Crystal & Symmetry & Case & Method & Remark & Result & expt. \\
\hline
PbSe (lead selenide) & C2/m, #12 & - & rev-vdW-DF2 & - & shear modulus (VRH average) 12.59 GPa; modulus of elasticity (Hill average) 31.95 GPa; Poisson's ratio (Hill) 0.269 & PbSe (Fm-3m): Young's modulus 64.8 GPa, Poisson's ratio 0.28; PbSe (clausthalite, Fm-3m): shear modulus 25.9 GPa \\
LiBr (lithium bromide) & - & thin film exposing the (112̄0) face, about 8 Å thick, with I for the outermost Br & HSE & - & electron affinity χ 1.96 eV & - \\
ordered ZrIn₀.₅Al₀.₅ & P4/mmm, #123 & neutral vacant Al site, 32-atom cell, from the pure elements & MACE-MPA-0 (machine-learned potential) & - & formation energy 2.49 eV & - \\
Mg3ZnO4 & P-43m & - & RS-DDH & - & theoretical largest energy gap near the Fermi level 5.537 eV; theoretical HOMO-LUMO gap 5.537 eV & - \\
Hf3Co6B3SiGe2 & Fmm2 & - & r²SCAN & - & mass per unit volume 10.24 g/cm³; average nearest-neighbour interatomic distance 2.207 Å; unit-cell parameter a 5.089 Å; length of lattice vector b 15.27 Å; lattice parameter c 9.139 Å; mean Si–neighbor distance (5 nearest neighbors) 2.219 Å & - \\
BiAs₂S₄ & P1, #1 & Te on the As site (site 4 of 4), 1 in 8 & r²SCAN & - & net μ_spin per cell 1 μB; maximum local spin moment 0.254 μB & - \\
La₅IrGa₂ & Pbam, #55 & - & GGA-PBEsol & - & frequency of the lowest Γ-point optical mode (negative values denote imaginary frequencies) 28.55 1/cm & - \\
NiTa2O6 & P42/mnm & - & RS-DDH & - & theoretical largest energy gap near the Fermi level 4.120 eV; theoretical HOMO-LUMO gap 4.120 eV; maximum local spin moment 1.732 μB & ordered moment 1.93 μB (for Ni, at 2 K, by neutron diffraction, on a powder) \\
ordered Sb₂S₀.₅Te₂.₅ & Pm, #6 & As on the Te site (site 2 of 5), 1 in 20 & r2SCAN+D3(BJ) & doubtful & substitutional energy 0.57 eV & - \\
Sc₅GeSeS₄ & C2/m, #12 & - & PET-OMAD-S (machine-learned potential) & - & cell volume per atom 19.6 Å^3/atom & - \\
MgLa₂CoC & P4/mmm, #123 & P on the C site, 1 in 6 & r²SCAN & - & electronic DOS in a window of about ±0.4 eV centered on the Fermi energy 0.681 states/eV per atom & - \\
SnSi₆C & P3m1, #156 & Sb on the Sn site, 1 in 4 & r²SCAN & - & electronic DOS in a window of about ±0.4 eV centered on the Fermi energy 0.123 states/eV per atom & - \\
Sn₃GeSi₉C & Cm, #8 & - & HSE & - & formation energy from the elements 0.24 eV atom⁻¹ & - \\
AgZnGa & - & thin film exposing the (112̄0) face, about 9 Å thick & GGA-PBEsol & - & work function φ 4.40 eV & - \\
η-Ti₃N₂ & - & O on the N site, 1 in 14 & mBEEF & doubtful: it includes the strain energy of another functional's geometry & substitutional energy -1.51 eV & - \\
InAlBP₃ & Imm2, #44 & (0 1 0) surface plane, 9.2 Å film & GGA-PBEsol & - & surface energy σ 0.77 J/m2 & - \\